Calculated properties

Within GGA-PBE, InSc5Al2N8 in I-4m2 is found to have an electron effective mass m* of 0.36 m_0.
Within GW (G0W0@LDA), CuAu-ordered InGaP2 in P-4m2 is found to have a computed Eg of 1.32 eV. Experiment gives InGaP2 (alloy, F-43m) a band gap of 1.9 eV (295 K).
calcite-type GaBO3 was studied in GGA-PBEsol, where its ΔHf equals -2.23 eV per atom.
Sr3Ca3Au2ZnHg in Amm2 ((001) in-plane biaxial strain of +2.4%) was studied in GGA-PBE (remark: doubtful), where its DOS within ~0.2 eV of EF equals 0.626 states/eV per atom.